First-principles data

Formula & Space group & System & Theory & Remark & Result & measured \\
\hline
Ge1 O2 Se2 Sr2 & C2/m & - & r2SCAN & - & hole effective mass m_h* harmonically averaged over directions 0.838 mₑ & - \\
As6 Bi1 Cs3 Se12 & P-3 & - & r2SCAN+rVV10 & - & hole effective mass m_h* harmonically averaged over directions 1.903 mₑ & - \\
2H-WSe2 & P6_3/mmc & - & rev-vdW-DF2 & - & hole effective mass m_h* harmonically averaged over directions 0.897 mₑ & WSe2 (monolayer, P63/mmc): hole mass 0.45 m_e (monolayer, temperature dependence of Shubnikov-de Haas oscillation amplitude) \\
rock-salt SrS & - & - & PBEsol & - & hole effective mass m_h* harmonically averaged over directions 0.506 mₑ & - \\
Hf3PtS8 & P-3m1 & - & TM & - & hole effective mass m_h* harmonically averaged over directions 1.070 mₑ & - \\
Ba1 Ca1 S4 Sr2 & Cmmm & biaxial ε_∥ = -2%, (001) plane & PBEsol & - & hole effective mass m_h* harmonically averaged over directions 0.499 mₑ; strain energy E_s 7.704 meV/atom; avg. in-plane stress (+ = tension) -2.233 GPa & - \\
K1 N2 P1 & Fd-3m & - & LDA & doubtful & hole effective mass m_h* harmonically averaged over directions 0.682 mₑ & - \\
TaNb2VO10 & Cm & at 8 GPa & r2SCAN & - & hole effective mass m_h* harmonically averaged over directions 1.759 mₑ & - \\